DFT results

NdRh₃C (neodymium rhodium carbide) (Pm3̄m) (under biaxial strain of +1.5% in the (001) plane) was studied in revPBE, where its volume equals 15.5 Å³ per atom.

BaGe (barium germanide) (Cmcm) (uniaxially strained by -1% along [100]) was studied in DFT-PBE, where its lattice constant a equals 5.045 Å, its lattice constant b equals 12.29 Å, its lattice constant c equals 4.355 Å, its density equals 5.165 g/cm³, its mean distance to the nearest neighbour equals 3.068 Å and its shortest distance from Ge to its first shell of neighbours equals 2.685 Å. Measurements on BaGe (Cmcm) find a = 5.057, b = 11.942, c = 4.299 Å (on the paper's own axes).

Within DFT-PBE, ordered RuGe₀.₅Si₀.₅ (P2₁) (uniaxially strained by +0.75% along [010]) is found to have a longest distance from Ru to its first shell of neighbours of 2.988 Å and a mean transverse strain of -0.270 %.

Within revPBE+D3(BJ), AsGa₃N₄ (P3m1) is found to have a calculated smallest direct gap of 0.734 eV.

Within SevenNet-0 (machine-learned potential), InGaAl2O6 (R3) is found to have a lowest optical phonon at the zone centre (negative if imaginary) of 140.0 cm⁻¹.

4H-Ge (under biaxial strain of +1% in the (0001) plane) was studied in DFT-PBEsol, where its energy relative to the unstrained cell equals 2.142 meV/atom and its mean in-plane stress, positive in tension equals 1.418 GPa.

Within DFT-PBEsol, the Fe-Co compound FeCo₉ (P6̄m2) is found to have a density of states within about 0.2 eV of the Fermi level of 0.948 states/eV per atom, a spin polarisation near the Fermi level of -59.86 % and a largest spin moment on one atom of 2.374 μB.

Within r2SCAN+rVV10, the Mn-Co-Pd-Ni compound MnCoPd₃Ni₃ (P4̄m2) is found to have a density of states within about 0.2 eV of the Fermi level of 0.567 states/eV per atom, a spin polarisation near the Fermi level of -54.46 % and a largest spin moment on one atom of 3.821 μB.

Within DFT-r2SCAN, AgGeAs (P4₂/mmc) (remark: doubtful: it includes the strain energy of another functional's geometry) is found to have an energy of formation of 0.39 eV per atom.

GaAuSeTe (P3m1) (at a pressure of 2 GPa) was studied in HSEsol, where its calculated band gap equals 0.00 eV.

inverse perovskite InSc₃C was studied in DFT-PBE, where its volume equals 18.9 Å³ per atom.

Within DFT-PBEsol, a free-standing 2D crystal of MoReSe₄ (molybdenum rhenium selenide) (using the MoReS₄ cell parameters) is found to have a work function of 4.29 eV.

Within PBE+D3(BJ), bcc Bi is found to have a density of states within about 0.2 eV of the Fermi level of 0.643 states/eV per atom, a mean Fermi velocity of 13.74 10⁵ m/s and an energy relative to the R-3m structure of 71.26 meV/atom.

IrHf₂NbO₈ (iridium hafnium niobium oxide) (Cmm2) (uniaxially strained by +1.2% along [100]) was studied in DFT (LDA) (remark: doubtful), where its mean electron mass equals 0.61 electron masses.

Within DFT-HSE06, InN (F-43m) is found to have a calculated smallest direct gap of 0.369 eV. Experiment gives InN (F-43m) a band gap of 0.61 eV (zincblende, direct).

Within MACE-MPA-0 (machine-learned potential), YLuSbBi (R3m) (remark: without LO-TO splitting) is found to have a top optical phonon of 149 cm⁻¹.

ordered SnS₀.₅Se₁.₅ (P3m1) (under biaxial strain of -0.75% in the (0001) plane) was studied in PET-OMat-S+D3(BJ) (machine-learned potential), where its energy relative to the unstrained cell equals 1.040 meV/atom and its mean in-plane stress, positive in tension equals -0.913 GPa.

Within DFT (LDA), the Fe-Co-Ni compound FeCoNi₂ (Pmm2) is found to have a density of states within about 0.2 eV of the Fermi level of 0.811 states/eV per atom, a spin polarisation near the Fermi level of -55.88 % and a largest spin moment on one atom of 2.713 μB.

Within DFT-PBE, ZrHf₃C₃N (Pmmm) is found to have a calculated band gap of 0.00 eV.

Ga4Se3S (P3m1) (+1% biaxial strain in the (0001) plane) was studied in HSEsol, where its calculated band gap equals 1.43 eV.

Within PBE+D3(BJ), 1T-HfS₂ (P3̄m1) is found to have a volume of 21.6 Å³ per atom.

Within DFT-PBEsol, MgSnS₂ (magnesium tin sulfide) (P4/mmm) is found to have a density of 4.116 g/cm³, a mean distance to the nearest neighbour of 2.750 Å, a lattice constant a of 3.898 Å, a lattice constant c of 5.500 Å and a mean distance from the Sn site to its 6 nearest neighbours of 2.754 Å.

Within PET-OMAD-S (machine-learned potential), In8PAs6Sb (Pmm2) is found to have a volume of 28.6 Å³ per atom.

cubic perovskite ZrBaO₃ was studied in DFT-r2SCAN, where its lowest optical phonon at the zone centre (negative if imaginary) equals 104.5 cm⁻¹, its mean electronic relative permittivity equals 4.482, its long-wavelength refractive index (mean over directions) equals 2.117 and its birefringence (extraordinary less ordinary index) equals 0.000. In experiments on it, the electronic permittivity is 4.

the Pt-Ni-Al compound PtNi₃Al₄ (P4/mmm) was studied in DFT (LDA), where its volume equals 12.0 Å³ per atom.

Within DFT-r2SCAN, the Co-Pd compound CoPd (Pm3̄m) is found to have a volume of 13.7 Å³ per atom.

Within DFT-r2SCAN, SnSbBr (P3m1) (remark: doubtful: it includes the strain energy of another functional's geometry) is found to have an energy of formation of -0.18 eV per atom.

HfNiSi (hafnium nickel silicide) (F4̄3m) (under biaxial strain of -0.75% in the (001) plane) was studied in PET-OMat-S (machine-learned potential), where its lowest optical phonon at the zone centre (negative if imaginary) equals 244.0 cm⁻¹.

Within DFT-PBEsol, the Pd-In compound Pd₃In (Pm3̄m) is found to have a longitudinal speed of sound in a polycrystal of 4.541 km/s, a transverse speed of sound in a polycrystal of 2.054 km/s and an elastic Debye temperature of 275.7 K.

Within PET-OMat-S (machine-learned potential), ordered AlP₀.₂Sb₀.₈ (R3m) is found to have a volume of 28.2 Å³ per atom.

VWS₂Se₂ (P3m1) (under biaxial strain of +3% in the (0001) plane) was studied in r2SCAN+rVV10, where its net moment equals 0.17 μB per atom.

Within DFT-r2SCAN, the Y-Rh-Zn compound Y₂RhZn (P4/mmm) (under biaxial strain of -3% in the (001) plane) is found to have a density of states within about 0.2 eV of the Fermi level of 0.593 states/eV per atom.